compound  space group  system  experimental value  theory  remark  result
orthorhombic BeZnSe<sub>2</sub> (beryllium zinc selenide)  Pna2<sub>1</sub>, orthorhombic  3 GPa  -  B1WC  -  computed minimum direct band gap 3.753 eV
trigonal MnNiPdSe<sub>6</sub> (manganese nickel palladium selenide)  P312, trigonal  -  -  MS2  not the ground state  net magnetization 0.35 Bohr magnetons per atom
tetragonal SrLaGe<sub>4</sub> (strontium lanthanum germanide)  I-4m2, tetragonal  -  -  PBEsol  -  electronic density of states near the Fermi level (within about 0.2 eV) 0.416 states/eV per atom; Drude plasma energy ħω_p averaged over directions 3.627 eV; basal-plane Drude plasma energy ħω_p 3.533 eV; Drude plasma frequency for light polarized along c 3.807 eV; product of resistivity and electron mean free path, averaged over directions 21.59 10⁻¹⁶ Ω m²; (ρλ)_ab 22.31 10⁻¹⁶ Ω m²
YAg  Pm-3m  -  -  PBEsol  doubtful: two programs disagree under PBEsol  λ<sub>ep</sub> 0.321
monoclinic WTlOI<sub>3</sub>Br  Cm, monoclinic  -  -  HSE06  doubtful: it includes the strain energy of another functional's geometry  heat of formation -0.77 eV per atom
trigonal In<sub>4</sub>Al<sub>2</sub>AsSb<sub>5</sub>  P3m1, trigonal  +2% (0001) biaxial strain, out-of-plane dimension fixed  -  PBEsol  without LO-TO splitting  highest Γ-point phonon frequency 301 1/cm
hexagonal ScRuGe (scandium ruthenium germanide)  P-62m, hexagonal  -  -  WC  doubtful: it includes the strain energy of another functional's geometry  heat of formation -0.82 eV per atom
tetragonal Cu<sub>2</sub>PS<sub>4</sub>  I-42m, tetragonal  -  -  r²SCAN+D3(BJ)-ATM  -  heat of formation -0.39 eV per atom
orthorhombic CdHg<sub>3</sub>S<sub>3</sub>Te  Pmn2<sub>1</sub>, orthorhombic  -  -  HISS  -  V/N 27.4 Å³/atom
cubic MgHfCu<sub>4</sub> intermetallic  F-43m, cubic  -  -  PET-MAD-S 1.6 (machine-learned potential)  -  bulk elastic modulus 126 GPa
rhombohedral NaRhSSe  R3m, rhombohedral  -  -  r2SCAN  -  heat of formation -0.87 eV per atom
Sc2RuPt  P4/mmm  +3% biaxial strain in the (100) plane, other dimensions held  -  HSE06  -  computed band gap 0.00 eV
TiNb3CN3  Pm-3m  -  -  SevenNet-l3i5 (machine-learned potential)  -  longitudinal wave speed c<sub>L</sub> in a polycrystal 7.752 km/s; aggregate shear-wave velocity V<sub>S</sub> 3.792 km/s; Debye temperature from elastic constants 573.8 K
monoclinic BaSrBi<sub>2</sub>B<sub>2</sub>S<sub>8</sub>  Cm, monoclinic  -  -  PET-MAD-S 1.6 (machine-learned potential)  doubtful: the cell and its end members may not have kept one structure  BaBiBS<sub>4</sub>–SrBiBS<sub>4</sub> mixing energy (C2/m endmembers as reference) 1.756 meV/atom
tetragonal Sc<sub>2</sub>InGaN<sub>4</sub> (scandium indium gallium nitride)  P4mm, tetragonal  -  -  HSE06  -  computed band gap 1.42 eV
B35 FeGe  -  (10-10) plane strained biaxially by -3%  unstrained FeGe (hexagonal kagome (CoSn type), P6/mmm): band gap = 0 eV (metallic, no gap)  HISS  -  computed band gap 0.00 eV